First-principles data

Within DFT-HSE06, RaPdF4 (space group Cmc21) is found to have a theoretical minimum direct band gap of 3.73 eV.
orthorhombic Fe3CaO5 (space group No. 63) was studied in r2SCAN+U+rVV10, where its V/N equals 11 A^3/atom. In the lab, it shows a volume of 10.62 Å³/atom (diffraction).
Within DFT-r2SCAN, monoclinic Cr8Fe3S16 (space group No. 12) is found to have a maximum on-site magnetic moment of 3.66 μB, a saturation magnetic polarisation Js of 0.25 T, an absolute value of the spin polarization at EF of 100 % and an energy gain of the FM state over the most stable alternative spin configuration of -82 meV per magnetic atom.
Within r2SCAN+rVV10, rhombohedral Y2Li3P3 (space group No. 166) is found to have a magnetization M of 0.0 μ_B/atom.
Within DFT-PBEsol, trigonal cesium hexafluorozirconate (space group No. 164) is found to have a centre of gravity of the occupied Cs p-orbital PDOS of -3.81 eV.
monoclinic Sn2BiAgSe4 (space group No. 12) was studied in r2SCAN+rVV10, where its mass density equals 7.01 g cm⁻³, its E_compound − E_competing phases equals 36 meV atom⁻¹ and its cohesive energy per atom equals 3.30 eV per atom.
monoclinic AlIn2LiS5 (space group No. 4) was studied in DFT-PBE, where its E_form equals -0.9 eV per atom.
Within HSE06 with 30% exact exchange, CuBS2 (space group I-42d) (share: 30) is found to have a band gap calculated using HSE06 with 30% Hartree–Fock exchange of 2.96 eV. In the lab, CuBS2 (I-42d) shows an optical gap of 3.61 eV (at an unstated temperature, by diffuse reflectance, on a powder).
CsTa(AsO4)2 (space group C2/m) was studied in DFT-HSE06, where its theoretical minimum direct band gap equals 4.91 eV.
LaRh3B (space group Pm-3m) was studied in DFT-PBE, where its E_form equals -0.7 eV per atom.
orthorhombic Al4Cd2Nb3Zr5 (space group No. 25) was studied in DFT-r2SCAN, where its E_form equals -0.3 eV per atom.
rhombohedral vanadium(III) fluoride (space group No. 167) was studied in DFT-r2SCAN, where its mass density equals 3.58 g cm⁻³, its E_compound − E_competing phases equals -123 meV atom⁻¹ and its cohesive energy per atom equals 5.11 eV per atom. Experiment gives VF3 (R-3c) a density of 3.363 g/cm³ (hexagonal) and a cohesive energy of 5.09 eV per atom (heats of formation).
Within DFT-PBE, cubic GaZrRh2 (space group No. 225) is found to have a V/N of 16 A^3/atom.
hexagonal BePdLu (space group No. 194) was studied in DFT-r2SCAN, where its theoretical Eg equals 0.0 eV.
Within r2SCAN+rVV10, rhombohedral CdLiI3 (space group No. 160) (NM calculation) is found to have a mass density of 4.85 g cm⁻³ and a cohesive energy per atom of 2.39 eV per atom.
BaRh2P2 (space group I4/mmm) was studied in r2SCAN+rVV10, where its V/N equals 20 A^3/atom.